{"formula": "Li₃YSb₂", "sg": "P3̄m1", "xc": "HSE06 hybrid DFT", "calculated least direct gap [eV]": 1.35, "density [g/cm³]": 4.63, "energy above competing phases [meV/atom]": -23}
{"formula": "ScMg₂", "sg": "I4/mmm", "xc": "r2SCAN meta-GGA", "energy of formation [eV per atom]": 0.0}
{"formula": "calcium pyroniobate", "sg": "P2₁", "xc": "r2SCAN meta-GGA", "volume [Å³ per atom]": 13, "observed": "volume = 12.75 Å³/atom (diffraction)"}
{"formula": "Sc3SbO6", "sg": "P-3", "xc": "r2SCAN+D4", "static permittivity": 13}
{"formula": "ordered Hf₀.₅Ti₀.₅N", "sg": "I4₁/amd", "xc": "r2SCAN meta-GGA", "calculated band gap [eV]": 0.0}
{"formula": "2H-tungsten sulfoselenide", "xc": "r2SCAN+D4", "density [g/cm³]": 8.40, "energy above competing phases [meV/atom]": 7}
{"formula": "InSnSeBr", "sg": "Pmn2₁", "xc": "r2SCAN meta-GGA", "mean electron mass [electron masses]": 0.23}
{"formula": "ScI₃Cl₂", "sg": "C2/c", "xc": "r2SCAN+rVV10", "volume [Å³ per atom]": 38}
{"formula": "AcNiSi₃", "sg": "I4mm", "xc": "DFT (PBEsol)", "resistivity at 300 K [μΩ cm]": 13}
{"formula": "sodium tetraiodoaluminate", "sg": "I4₁/a", "xc": "r2SCAN+rVV10", "volume [Å³ per atom]": 42, "observed": "NaAlI4 (Pnma): volume = 41.29 Å³/atom (diffraction)"}
{"formula": "NaRa₇Pt", "sg": "I4mm", "xc": "PBEsol with the coupling to phonons", "Sommerfeld coefficient γ [mJ/(mol K²)]": 24.99}
{"formula": "zinc blende magnesium sulfide", "xc": "r2SCAN+rVV10", "net moment [μB per atom]": 0.0}
{"formula": "NiPd₄GaGe₂", "sg": "I4/mcm", "case": "no spin", "xc": "r2SCAN meta-GGA", "energy of formation [eV per atom]": -0.4}
{"formula": "chromium monotelluride", "sg": "Fm3̄m", "xc": "r2SCAN meta-GGA", "density [g/cm³]": 6.33, "energy above competing phases [meV/atom]": 46, "cohesive energy [eV/atom]": 3.24, "states at Fermi level [per eV per atom]": 0.37}
{"formula": "Ti₆AuBi", "sg": "Pm3̄", "xc": "r2SCAN meta-GGA", "calculated band gap [eV]": 0.0}
{"formula": "ZrCuSiAs", "sg": "P4/nmm", "xc": "r2SCAN+rVV10", "density [g/cm³]": 6.68, "cohesive energy [eV/atom]": 5.20, "states at Fermi level [per eV per atom]": 0.149}
{"formula": "KNaSe", "sg": "P4/nmm", "xc": "r2SCAN+rVV10", "remark": "without LO-TO splitting", "top optical phonon [cm⁻¹]": 215}
{"formula": "CsCl₃", "sg": "R3̄m", "xc": "r2SCAN+rVV10", "net moment [μB per atom]": 0.0}
{"formula": "BaScHO2", "sg": "P4/mmm", "xc": "DD-r2SCANH with spin-orbit coupling", "excess of the least direct gap over the band gap by DD-r2SCANH [eV]": 0.43}
{"formula": "zinc acetylide", "sg": "P3̄m1", "xc": "DFT-LDA", "energy of formation [eV per atom]": 0.0}
{"formula": "pyrite-type iron diselenide", "xc": "r2SCAN meta-GGA", "electronic permittivity": 17.65, "lowest optical vibration [cm⁻¹]": 148, "highest vibration at Γ, with the longitudinal shift [cm⁻¹]": 338, "largest principal refractive index": 4.20, "mean Born charge of Fe [e]": -3.81}
{"formula": "strontium tellurite", "sg": "Ama2", "xc": "DD-r2SCANH with spin-orbit coupling", "calculated band gap [eV]": 3.6}
{"formula": "Ti2Mo3S10", "sg": "P3m1", "xc": "r2SCAN meta-GGA", "energy of formation [eV per atom]": -1.2}
{"formula": "Na₂YbHgAs₂", "sg": "Pmc2₁", "xc": "r2SCAN meta-GGA", "energy of formation [eV per atom]": -0.8}